crystal; symmetry; system; theory; remark; result; observed
Al₃AsSb₂; P3m1, no. 156; +3% strain along the [0001] axis, no transverse cell relaxation; LAK; -; "hole effective mass mh* harmonically averaged over directions 0.207 m_e; energy relative to the unstrained structure 9.339 meV per atom; axial stress under uniaxial loading (tensile positive) 3.444 GPa"; -
ordered Ge₀.₂₅Si₀.₇₅; P4̄m2, no. 115; -2.4% equibiaxial strain in (001); PBEsol; -; elastic-constant Debye temperature TD 507.0 K; -
Sr-Hg compound SrHg; Pm3̄m, no. 221; -; PBEsol; -; "ν (Hill average) 0.283; longitudinal wave speed cL in a polycrystal 2.668 km s⁻¹; polycrystalline transverse sound velocity 1.469 km s⁻¹; elastic-constant Debye temperature TD 156.5 K"; -
Sc2GaN3; P-3m1; -; PBEsol; -; "ρ_calc 5.289 g/cm3; average nearest-neighbour interatomic distance 2.183 Å; a-axis lattice constant 3.124 Å; c-axis length 7.492 Å; average of the 6 shortest interatomic distances from the Ga site 2.156 Å"; -
scandium indium aluminum nitride (ScInAlN₃); P3m1, no. 156; -; SevenNet-0 (machine-learned potential); -; V/N 11.1 Å³/atom; -
matlockite-type SrFI; -; -; PBEsol; -; bulk elastic modulus 19 GPa; -
zirconium tungsten carbide (ZrWC₂); P6̄m2, no. 187; -; PET-OMat-S (machine-learned potential); -; "elastic stiffness constant C44 114.0 GPa; ν (Hill average) 0.282; longitudinal wave speed cL in a polycrystal 6.443 km s⁻¹; polycrystalline transverse sound velocity 3.550 km s⁻¹; elastic-constant Debye temperature TD 522.1 K"; -
ordered Mg₀.₅Zn₀.₅Te; P4̄m2, no. 115; -3% equibiaxial strain in (001); PBEsol; -; "a-axis lattice constant 4.266 Å; c-axis length 6.535 Å; ρ_calc 4.816 g/cm3; average nearest-neighbour interatomic distance 2.656 Å; shortest bond length from Mg to its first coordination sphere 2.752 Å; maximum distance from Mg to its first-shell neighbors 2.752 Å"; -
3R-ScCuO₂; -; -; PBEsol; without LO-TO splitting; highest-frequency Γ mode without LO–TO splitting 697 1/cm; -
bcc tungsten; -; -; rev-vdW-DF2; -; V/N 15.9 Å³/atom; volume 15.85 Å³/atom (diffraction)
bcc rubidium; -; -1.6% equibiaxial strain in (001); SevenNet-0 (machine-learned potential); doubtful: the cell may not be fully relaxed; "energy relative to the unstrained structure 0.000 meV per atom; mean in-plane stress (negative in compression) 0.000 GPa"; -
cubic BAs; F-43m; -; PBEsol; -; bulk elastic modulus 140 GPa; bulk modulus 148 GPa (zinc blende)